Calculated properties

1. half-Heusler BiPtGd: HSEsol computed band gap Eg 0.00 eV
2. PtNi2Cu (P3m1): DFT (PBEsol) computed band gap Eg 0.00 eV
3. PbGeSe2Te, sheet, two layers, turned 180°, Se over Se: r2SCAN+SOC computed band gap Eg 0.00 eV
4. TaSTe, two-dimensional crystal: DFT (PBEsol) computed band gap Eg 0.00 eV
5. ordered Ba0.5Sr0.5TiO3 (P4/mmm), 1:1 superlattice: B3LYP computed band gap Eg 3.55 eV [expt.: Ba0.5Sr0.5TiO3 (alloy, Pm-3m): optical gap = 3.05 eV (film, spin-coated at 5500 rpm on Si(100), annealed 850 C, reflectance Tauc plot)]
6. ordered W0.5Mo0.5S2 (P-6m2): DFT-LDA computed band gap Eg 0.73 eV [expt.: W0.5Mo0.5S2 (alloy, P63/mmc): band gap = 1.4 eV (photoluminescence at ambient conditions)]
7. GaAlInN3 (Pmm2), 2:2 superlattice: HSE06@PBE computed band gap Eg 2.21 eV
8. ordered In0.25Ga0.25Al0.5P (Pm), 1:1 superlattice: PW91 computed band gap Eg 1.34 eV